Simulation summary

ZnMgO2 (Cmmm), neutral point defect V_O (site 1 of 2), 32-atom cell, from the pure elements | DFT-PBE | E_form 4.74 eV
NiAsP (Pca2_1), (010) slab, 5.6 Å film | DFT (LDA) (remark: doubtful: it includes the strain energy of another functional's geometry) | E_surf 1.02 J m⁻²
MoTiHf2C4 (C2/m), (010) slab, 4.7 Å film | DFT-PBE (remark: doubtful: it includes the strain energy of another functional's geometry) | E_surf 3.31 J m⁻²
hcp sodium | DFT (r2SCAN) | volume per atom 37.8 Å³/atom [experiment: volume = 37.81 Å³/atom (5 K, diffraction)]
PtCuTeS (I-4m2) | DFT-PBEsol (remark: doubtful: the cell and its end members may not have kept one structure) | mixing enthalpy with respect to P4/mmm PtCuTe2 and P4/mmm PtCuS2 68.31 meV atom⁻¹
Al3Li, (111) surface slab, about 12 Å thick | DFT-PBEsol | E_vac − E_F 4.05 eV
Sn2Ge2HfSi3O16 (Pmm2) | DFT-PBEsol | ΔH_f -2.23 eV/atom
wurtzite AlAs (P63mc) | PET-OMAD-S (machine-learned potential) | volume per atom 22.9 Å³/atom [experiment: AlAs (F-43m): volume = 22.67 Å³/atom (diffraction)]
gamma-InSe (R3m), sheet, 2 layers | DFT (LDA) | theoretical energy band gap 0.90 eV [experiment: InSe (gamma, layered, R3m): optical gap = 1.9 eV (few layers, 2 layers, photoluminescence)]
VTaO5 (P2_1/m), point defect N_O (site 2 of 5), 5% N | hybrid DFT (HSE06) | theoretical largest spacing between adjacent energy levels near the Fermi level 1.431 eV | theoretical energy gap between occupied and unoccupied states 1.431 eV | net magnetic moment of the simulation cell (spin only) 1 μB | maximum atom-resolved spin moment 0.544 μB
AgZn2Sr (P4/mmm) | DFT (r2SCAN) | theoretical energy band gap 0.00 eV
NbSbO5 (Cc), neutral point defect V_O (next to 2 Sb), 28-atom cell, from the pure elements | DFT-PBE | E_form 1.90 eV
Ag2PdH4 (I4/mmm) | DFT (r2SCAN) | volume per atom 10.7 Å³/atom
Ga5As4Sb (Imm2), (010) slab, 10.2 Å film | HSE06@PBE | theoretical energy band gap 0.86 eV
MoNbS2Se2 (P-6m2), vanadium-on-Mo substitution, 1 in 4 | GFN1-xTB (tight binding) (remark: doubtful: it relaxed to a cell whose proportions differ from the given one's by over 8%) | electronic density of states near the Fermi level (within about 0.4 eV) 0.817 states/eV per atom
GePb3C3Sn (P3m1), (11-20) slab, 7.9 Å film | r2SCAN+rVV10 | electron affinity χ 4.51 eV